Formula; Space group; Case; Theory; Result; expt.
tetragonal TaWNb2Si4P4; I4mm; -; DFT-HSE06; density of states within about 0.4 eV of the Fermi level 0.175 states/eV per atom; -
rhombohedral Li2PbMnCl6; R-3; -; DFT-HSE06; "density 3.326 g/cm³; mean distance to the nearest neighbour 2.523 Å; lattice constant a 6.461 Å; lattice constant c 20.25 Å; mean distance from Li to its 6 nearest neighbours 2.600 Å"; -
tetragonal Ta4NbTe4; I4/m; -; DFT-PBEsol; "elastic constant C33 113.2 GPa; elastic constant C44 65.88 GPa; highest zone-centre vibration of the computed cell 223.7 cm⁻¹; Poisson's ratio (Hill average) 0.322; longitudinal speed of sound in a polycrystal 3.659 km/s; transverse speed of sound in a polycrystal 1.874 km/s"; -
Cd2Hg2STe3; Cm; (010) surface, 4.5 Å film; DFT-r2SCAN; electron affinity 3.7 eV; -
monoclinic Pb3Se2Te; P2/m; -; DFT-PBEsol; energy of formation -0.5 eV per atom; -
Na2Ga2GeS6; Fdd2; neutral S vacancy (site 3 of 3), 44-atom cell; DFT-r2SCAN; "calculated widest gap near the Fermi level 2.621 eV; calculated gap between filled and empty levels 2.621 eV"; undoped Na2Ga2GeS6 (Fdd2): band gap 3.1 eV
PbGe3Si4C4Sn4; C2; -; DFT-r2SCAN; "density 5.893 g/cm³; mean distance to the nearest neighbour 2.149 Å; lattice constant a 7.523 Å; lattice constant b 10.49 Å; lattice constant c 7.581 Å; β of the conventional cell 92.30 °"; -
monoclinic InGa3Al2As6 (100) surface; C2; 12.1 Å slab; r2SCAN+D3(BJ)-ATM; calculated smallest direct gap 1.305 eV; -